DFT results

[optB88-vdW] Al₃PdZr₂ (R3̄m, #166), +1.5% axial strain in the [11̄00] direction: density of states within about 0.2 eV of the Fermi level = 1.038 states/eV per atom, energy relative to the unstrained cell = 2.146 meV/atom, uniaxial stress, positive in tension = 2.588 GPa
[r2SCAN] Mo₂Si₂TiZr (I4mm, #107): lowest optical phonon at the zone centre (negative if imaginary) = 141.4 cm⁻¹
[PET-OMAD-S (machine-learned potential)] AsGa₃P₂ (Pmn2₁, #31): volume = 20.9 Å³ per atom
[optPBE-vdW] PdV (Pmma, #51) (remark: without LO-TO splitting): top optical phonon = 227 cm⁻¹
[MS-B86bl] TeO3 (R-3c), -1.5% biaxial strain in the (11-20) plane: calculated smallest direct gap = 1.646 eV
[PBEsol] ZrCo4Cu (F-43m): bulk modulus = 187 GPa
[vdW-DF-C09] Pt₂Sc₃Zn (P4/mmm, #123): volume = 17.3 Å³ per atom
[PBEsol] L10 iron platinum (P4/mmm, #123), +1% axial strain in the [100] direction: density of states within about 0.2 eV of the Fermi level = 0.650 states/eV per atom, mean Fermi velocity = 5.101 10⁵ m/s, spin polarisation near the Fermi level = -36.19 %, largest spin moment on one atom = 2.903 μB, energy relative to the unstrained cell = 1.617 meV/atom, uniaxial stress, positive in tension = 3.407 GPa [lab value: FePt (P4/mmm): ordered moment 2.8 μB (for Fe, by neutron diffraction, on a bulk sample)]
[PET-OMat-S (machine-learned potential)] IrNiSn₄ (R3̄m, #166): energy of formation = -0.23 eV per atom
[r2SCAN] FrInS₂ (C2/c, #15): density = 4.594 g/cm³, mean distance to the nearest neighbour = 2.795 Å, lattice constant a = 8.045 Å, lattice constant b = 12.37 Å, lattice constant c = 6.447 Å, β of the conventional cell = 115.0 °
[r2SCAN] Br₂CaCl₄SbTl (C2, #5), uniaxial [001] strain of +3%, laterally clamped: energy relative to the unstrained cell = 1.345 meV/atom, uniaxial stress, positive in tension = 0.408 GPa
[HSE06] AlCaOY₂ (P4/mmm, #123): volume = 21.3 Å³ per atom
[DD-r²SCANH] RbN₃ (rubidium azide) (P4/mmm, #123): calculated smallest direct gap = 7.218 eV
[GW (G0W0 from r²SCAN)] C₆GeSi₅ (P3m1, #156): calculated band gap = 2.67 eV
[r2SCAN] CTi₂Zr (C2/m, #12): density = 5.276 g/cm³, mean distance to the nearest neighbour = 2.335 Å, lattice constant a = 5.249 Å, lattice constant b = 3.113 Å, lattice constant c = 7.793 Å, β of the conventional cell = 100.4 °
[HSE06] In₂SiZr (I4/mmm, #139) (remark: without LO-TO splitting): top optical phonon = 237 cm⁻¹
[HSE06] NiAs-type aluminum phosphide, pressure: 2 GPa: lowest optical phonon at the zone centre (negative if imaginary) = 193.1 cm⁻¹
[PBEsol] Cs₂HgSe (Fm3̄m, #225): calculated smallest direct gap = 1.872 eV
[r²SCAN+SOC] CN₃Nb₄ (P2/m, #10): density of states within about 0.2 eV of the Fermi level = 0.329 states/eV per atom
[rVV10] Mo₃NbSe₈ (P6̄m2, #187): lowest optical phonon at the zone centre (negative if imaginary) = 15.80 cm⁻¹
[WC] Ti₃W₅ (C2, #5): density of states within about 0.2 eV of the Fermi level = 0.961 states/eV per atom
[HSE06] Mo₅V₃ (P4/mmm, #123), -1.5% biaxial strain parallel to (001): calculated band gap = 0.00 eV
[PBEsol] orthorhombic tridymite (silica) (C222₁, #20), -1% axial strain in the [001] direction: calculated smallest direct gap = 5.626 eV [lab value: unstrained SiO2 (P42/mnm): optical gap 8.75 eV (single crystal, 290 K, optical absorption threshold)]
[MACE-MPA-0 (machine-learned potential)] BaLu2O4 (Cmcm): lowest optical phonon at the zone centre (negative if imaginary) = 41.08 cm⁻¹
[PBEsol] BaO₃Zn₂ (Immm, #71): shear modulus (Hill average) = 54.42 GPa, Young's modulus (Hill average) = 143.0 GPa, Poisson's ratio (Hill average) = 0.313, longitudinal speed of sound in a polycrystal = 5.488 km/s, transverse speed of sound in a polycrystal = 2.861 km/s
[HISS] Zn2GaAl (C2/m), at 4 GPa: volume = 15.2 Å³ per atom
[SCAN0] Ga₄O₇Sr (C2/c, #15): calculated smallest direct gap = 5.365 eV
[HSE06] MgSn₂Y (P4/mmm, #123), shear strain of +1.5% between the [001] and [110] directions: density of states within about 0.2 eV of the Fermi level = 0.456 states/eV per atom, mean Fermi velocity = 6.923 10⁵ m/s, energy relative to the unstrained cell = 0.494 meV/atom, shear stress = 0.320 GPa
[PBEsol] Na₄NbO₁₂Ta₃ (Im3̄m, #229): lowest optical phonon at the zone centre (negative if imaginary) = -119.4 cm⁻¹, mean electronic relative permittivity = 5.414, long-wavelength refractive index (mean over directions) = 2.327, birefringence (extraordinary less ordinary index) = 0.000
[LDA] GeHgS (P3m1, #156) (remark: doubtful: it relaxed to a cell whose proportions differ from the given one's by over 8%): volume = 20.0 Å³ per atom
[r²SCAN+D3(BJ)] Au₂HPS₄ (P1, #1), +3% biaxial strain parallel to (001): static permittivity = 6.2
[EAM (force field)] MoPd₃ (I4/mmm, #139): elastic constant C44 = 55.24 GPa, Poisson's ratio (Hill average) = 0.401, longitudinal speed of sound in a polycrystal = 4.140 km/s, transverse speed of sound in a polycrystal = 1.685 km/s, elastic Debye temperature = 227.5 K